{"formula": "Al2Si2Sr", "sg": "P-3m1", "case": "1.5 GPa", "xc": "r²SCAN", "relative volume change [%]": -2.222}
{"formula": "PbSiO3", "sg": "Pm-3m", "case": "+1.6% biaxial strain in the (111) plane, other dimensions held", "xc": "PET-OMat-S (machine-learned potential)", "strain energy [meV atom⁻¹]": 8.304, "average in-plane normal stress (+ tensile, − compressive) [GPa]": 7.654}
{"formula": "As2Ru2Sr", "sg": "I4/mmm", "xc": "SevenNet-0 (machine-learned potential)", "lowest ω_opt(Γ) (< 0 if imaginary) [cm-1]": 50.62}
{"formula": "C2SiSn", "sg": "P3m1", "xc": "GLLB-SC", "me* [m₀]": 0.42}
{"formula": "CuFeIr2Ti4", "sg": "R-3m", "xc": "GGA-PBEsol", "density of states N(E) averaged over approximately EF ± 0.2 eV [states/eV per atom]": 0.769, "spin polarisation near the Fermi level [%]": 29.59, "largest local magnetic moment (spin contribution) [μB]": 0.846}
{"formula": "Ba2Cl4I2Mg", "sg": "I4/mmm", "case": "1 GPa", "xc": "GGA-PBEsol", "me* [m₀]": 0.61}
{"formula": "HfPt2SSe5", "case": "2D form", "xc": "HSE06@PBE", "remark": "doubtful", "E_vac − E_VBM [eV]": 6.00}
{"formula": "AlB7N8", "sg": "Imm2", "xc": "GFN1-xTB (tight binding)", "remark": "doubtful: it relaxed to a cell whose proportions differ from the given one's by over 8%", "mean atomic volume [Å^3/atom]": 10.8}
{"formula": "wurtzite AlSb", "xc": "HSE06@PBE", "calculated minimum direct energy gap [eV]": 1.571, "lab value": "AlSb (zincblende, F-43m): smallest direct gap 2.39 eV (0 K)"}
{"formula": "GaInSSe", "sg": "P-6m2", "case": "-1% uniaxial deformation along [1-100]", "xc": "PBE+D3(BJ)", "strain energy [meV atom⁻¹]": 0.606, "uniaxial stress σ (positive in tension) [GPa]": -0.724}
{"formula": "Mg2SnSiO6", "sg": "R3", "case": "+2.25% biaxial strain in the (10-10) plane, other dimensions held", "xc": "MACE-MPA-0+D3(BJ) (machine-learned potential)", "strain energy [meV atom⁻¹]": 11.41, "average in-plane normal stress (+ tensile, − compressive) [GPa]": 7.555}
{"formula": "cubic CaRuO3", "sg": "Pm-3m", "xc": "LDA", "remark": "doubtful", "mean atomic volume [Å^3/atom]": 11.2, "lab value": "CaRuO3 (Pnma): volume 11.29 Å³/atom (diffraction)"}
{"formula": "Zn6S5Se", "sg": "P-4m2", "case": "+4.5% uniaxial strain along [110]", "xc": "GGA-PBEsol", "calculated energy band gap [eV]": 1.72}
{"formula": "Ga2O5Ti", "sg": "C2/c", "case": "+0.8% uniaxial deformation along [010]", "xc": "optB88-vdW", "calculated minimum direct energy gap [eV]": 2.408}
{"formula": "Bi2PbPt4Sb", "sg": "Pmm2", "case": "+3% biaxial strain parallel to (001)", "xc": "GGA-PBE", "mean atomic volume [Å^3/atom]": 23.5}
{"formula": "Ir3Ru4", "sg": "P3m1", "case": "12 GPa", "xc": "GGA-PBEsol", "mean atomic volume [Å^3/atom]": 13.2}